Simulation summary

We ran r2SCAN on YMnCoC2 (space group No. 119) and found that its cell volume per atom is 11.4 A^3/atom.
We ran r2SCAN on LiYb2IrO6 (space group No. 14) and found that its cell volume per atom is 11.0 A^3/atom.
When La3AmO7 (space group No. 63) is calculated with r2SCAN, the cell volume per atom is 16.1 A^3/atom.
We ran r2SCAN on ScPd2Ge3 (space group No. 139) and found that its cell volume per atom is 17.7 A^3/atom.
When Sc6Si2Te3Se (space group No. 12) is calculated with r2SCAN, the cell volume per atom is 23.0 A^3/atom.
We ran r²SCAN+U on AlVO3 (space group No. 62) and found that its cell volume per atom is 8.9 A^3/atom.
We ran r2SCAN on Mn4Fe3Al (space group Immm) and found that its cell volume per atom is 12.7 A^3/atom.
We ran r2SCAN on Sr3Rh2O9 (space group No. 167) and found that its cell volume per atom is 12.8 A^3/atom.
When Pd3InP (space group No. 1) is calculated with r2SCAN, the cell volume per atom is 16.8 A^3/atom.
We ran r2SCAN on MoZn5Al8 (space group No. 119) and found that its cell volume per atom is 16.2 A^3/atom.
We ran r²SCAN+rVV10 on Gd2NBr3 (space group P-1) and found that its cell volume per atom is 26.4 A^3/atom. As measured, it has a volume of 26.43 Å³/atom (diffraction).
We ran r2SCAN on Mg2Ir5AlSi2 (space group No. 127) and found that its cell volume per atom is 14.7 A^3/atom.
When LiYOTe (space group P4/nmm) is calculated with r2SCAN, the cell volume per atom is 19.4 A^3/atom.
When C6H6N10O8 (space group No. 2) is calculated with r²SCAN+rVV10, the cell volume per atom is 9.7 A^3/atom. Measurements on C6H6N10O8 (P-1) find a volume of 10.20 Å³/atom (153 K, diffraction).
We ran r2SCAN on La5CoZn2 (space group Pbam) and found that its cell volume per atom is 28.8 A^3/atom.
When Ca2MgCu4 (space group I4/mcm) is calculated with r2SCAN, the cell volume per atom is 20.5 A^3/atom.
We ran r2SCAN on RhPt6Cu (space group No. 12) and found that its cell volume per atom is 14.7 A^3/atom.
When LiSr6Ru2O12 (space group No. 12) is calculated with r2SCAN, the cell volume per atom is 13.6 A^3/atom.
We ran r2SCAN on Sc2MgZn2 (space group P4/mbm) and found that its cell volume per atom is 19.6 A^3/atom.
We ran r2SCAN on Ag2WTe4O12 (space group No. 15) and found that its cell volume per atom is 14.8 A^3/atom.
When NaCa2Br5 (space group No. 63) is calculated with r²SCAN+rVV10, the cell volume per atom is 34.5 A^3/atom.
When Li3Ca2IrO6 (space group No. 12) is calculated with r2SCAN, the cell volume per atom is 11.2 A^3/atom.
When LiGaF4 (space group Cmmm) is calculated with r2SCAN, the cell volume per atom is 10.4 A^3/atom.
We ran r2SCAN on Ta5NbPt2 (space group P-4m2) and found that its cell volume per atom is 17.2 A^3/atom.